{"compound": "ordered PbZr0.5Ti0.5O3", "space_group": "R3m", "system": "(0001) plane strained biaxially by +0.5%", "method": "r²SCAN", "lattice constant a [Å]": 5.763, "lattice constant c [Å]": 14.20, "density [g/cm³]": 7.922, "mean distance to the nearest neighbour [Å]": 2.054, "shortest distance from Ti to its first shell of neighbours [Å]": 1.891, "longest distance from Ti to its first shell of neighbours [Å]": 2.094}
{"compound": "Mg3ZnO4", "space_group": "P3m1", "system": "-1.5% biaxial strain in the (11-20) plane", "method": "GGA-PBEsol", "strain normal to the (11-20) plane [%]": 1.676}
{"compound": "CrCTe", "space_group": "Pmn21", "system": "(010) plane strained biaxially by +2%", "method": "GGA-PBE", "longest distance from C to its first shell of neighbours [Å]": 2.185, "strain normal to the (010) plane [%]": -1.584}
{"compound": "CuNiF4", "space_group": "Cmmm", "method": "PBE+U", "magnetic moment [μB per atom]": 0.50}
{"compound": "GeSi2", "space_group": "Cm", "system": "+1.5% biaxial (001) strain at constant perpendicular cell length", "method": "GGA-PBEsol", "energy relative to the unstrained cell [meV/atom]": 5.626, "mean in-plane stress, positive in tension [GPa]": 2.832}
{"compound": "Hf2ZrNbO8", "space_group": "Pmm2", "system": "(001) plane strained biaxially by -1.5%", "method": "GGA-PBE", "remark": "doubtful", "density of states within about 0.4 eV of the Fermi level [states/eV per atom]": 0.266}
{"compound": "rutile NbO2", "method": "SevenNet-l3i5 (machine-learned potential)", "volume [Å³ per atom]": 12.2, "lab value": "NbO2 (I41/a): volume 11.69 Å³/atom (diffraction)"}
{"compound": "MoSTe", "space_group": "R3m", "method": "PBE+D3(BJ)", "volume [Å³ per atom]": 20.1}
{"compound": "In8SeSTe6", "space_group": "Cmm2", "method": "GGA-PBE", "longest distance from In to its first shell of neighbours [Å]": 3.678}
{"compound": "ordered PbSnTe0.5S0.5Se", "space_group": "P4/mmm", "method": "DFT-LDA", "formation energy [eV per atom]": -0.40}
{"compound": "MnRhNiSn", "space_group": "F-43m", "system": "at 15 GPa", "method": "GGA-PBE", "magnetic moment [μB per atom]": 1.02, "lab value": "MnRhNiSn (L2_1 Heusler, Fm-3m) at ambient pressure: saturation moment per atom 1.01 μB"}
{"compound": "MgZn2O3", "space_group": "Imm2", "system": "(001) plane strained biaxially by +1.6%", "method": "PET-OMAD-S (machine-learned potential)", "volume [Å³ per atom]": 11.9}
{"compound": "HfWC2", "space_group": "P4/mmm", "system": "constrained to the HfTiC2 lattice", "method": "r²SCAN", "calculated band gap [eV]": 0.00}
{"compound": "TiSi4C5", "space_group": "R3m", "system": "(0001) plane strained biaxially by +2%", "method": "PET-MAD-S 1.6+D3(BJ) (machine-learned potential)", "energy relative to the unstrained cell [meV/atom]": 13.43, "mean in-plane stress, positive in tension [GPa]": 9.716}
{"compound": "ordered AlAs0.5Sb0.5", "space_group": "P3m1", "method": "GGA-PBEsol", "density [g/cm³]": 3.999, "mean distance to the nearest neighbour [Å]": 2.521, "lattice constant a [Å]": 4.177, "lattice constant c [Å]": 6.889, "mean distance from the Al site to its 4 nearest neighbours [Å]": 2.569}
{"compound": "Mn6SiSnC2", "space_group": "P4/mmm", "system": "-1.2% biaxial strain in the (001) plane", "method": "GGA-PBEsol", "volume [Å³ per atom]": 10.6}
{"compound": "ordered Sn0.25Ge0.125Si0.625", "space_group": "Cm", "system": "under uniaxial strain of +2.4% in the [001] direction, other dimensions fixed", "method": "GGA-PBE", "energy relative to the unstrained cell [meV/atom]": 4.745, "uniaxial stress, positive in tension [GPa]": 2.580}
{"compound": "Li3VTe3S", "space_group": "R3m", "method": "GGA-PBEsol", "remark": "without LO-TO splitting", "highest zone-center phonon [cm⁻¹]": 489}
{"compound": "ordered Sc0.8In0.2N", "space_group": "C2/m", "system": "(001) plane strained biaxially by +2%", "method": "r²SCAN", "volume [Å³ per atom]": 12.0}
{"compound": "NbMoAs4", "space_group": "Cm", "system": "uniaxial [010] strain of +2.4%", "method": "PET-MAD-S 1.6 (machine-learned potential)", "volume [Å³ per atom]": 18.0}
{"compound": "Mn8TlO13", "space_group": "R-3", "method": "PBE+U", "formation energy [eV per atom]": -1.86}
{"compound": "Ga2NAs", "space_group": "P3m1", "system": "(0001) plane strained biaxially by +2.4%", "method": "r²SCAN", "lattice constant a [Å]": 3.687, "lattice constant c [Å]": 11.74, "density [g/cm³]": 5.485, "mean distance to the nearest neighbour [Å]": 2.126, "shortest distance from As to its first shell of neighbours [Å]": 2.344, "longest distance from As to its first shell of neighbours [Å]": 2.465}
{"compound": "smithsonite (ZnCO3)", "system": "(0001) plane strained biaxially by +0.5%", "method": "WC", "calculated band gap [eV]": 3.77}
{"compound": "Al2SeS", "space_group": "P-6m2", "method": "r2SCAN+D3(BJ)", "volume [Å³ per atom]": 23.3}